cubic Cs₂SiCl₆ (Fm-3m) / DFT-HSE06 / volume: 31.4 Å^3/atom
rhombohedral IrNi (R-3m) / DFT (LDA) / volume: 12.3 Å^3/atom
wolframite-type indium orthovanadate (P2/c) / DFT-r2SCAN / volume: 11.0 Å^3/atom [measured: InVO4 (Cmcm): volume = 13.53 Å³/atom (diffraction)]
monoclinic SrTeF₆ (C2/m) / rev-vdW-DF2 / volume: 23.1 Å^3/atom
monoclinic AgMgInS₃ (Cm) / DFT-PBEsol / volume: 23.4 Å^3/atom
orthorhombic Ta₂TiCN₂ (Ama2) / DFT-PBEsol / volume: 11.1 Å^3/atom
Ta2W2Ti (I4mm) / MACE-MPA-0 (machine-learned potential) / volume: 17.0 Å^3/atom
hexagonal SnMoS₂Se₂ (P-6m2) / SCAN+rVV10 / volume: 21.6 Å^3/atom
CdSbP (C2) / MACE-MPA-0 (machine-learned potential) / volume: 27.9 Å^3/atom
trigonal TiNb₃Mo₂C₃ (P3m1) / DFT-r2SCAN / volume: 13.3 Å^3/atom
orthorhombic Pt₂AgGa (Fmmm) / rev-vdW-DF2 / volume: 15.5 Å^3/atom
orthorhombic AsPO₄ (Cmcm) / DFT (LDA) (remark: doubtful: it relaxed to a cell whose proportions differ from the given one's by over 8%) / volume: 12.0 Å^3/atom [measured: AsPO4 (Pnma): volume = 12.71 Å³/atom (diffraction)]
tetragonal NbWRu₆Si₄ (I4/mmm), uniaxial strain ε = -0.5% along [001] / DFT-r2SCAN / volume: 13.2 Å^3/atom
trigonal RbGeSbBr₆ (P312), uniaxial strain ε = +2% along [0001] / SevenNet-l3i5 (machine-learned potential) / volume: 40.6 Å^3/atom
PtS2Cl6 (P-1), at 6 GPa / r²SCAN+D3(BJ) / volume: 20.5 Å^3/atom
TlPbI3 (R-3) / DFT-r2SCAN / volume: 47.2 Å^3/atom [measured: TlPbI3 (Cmcm): volume = 40.81 Å³/atom (diffraction)]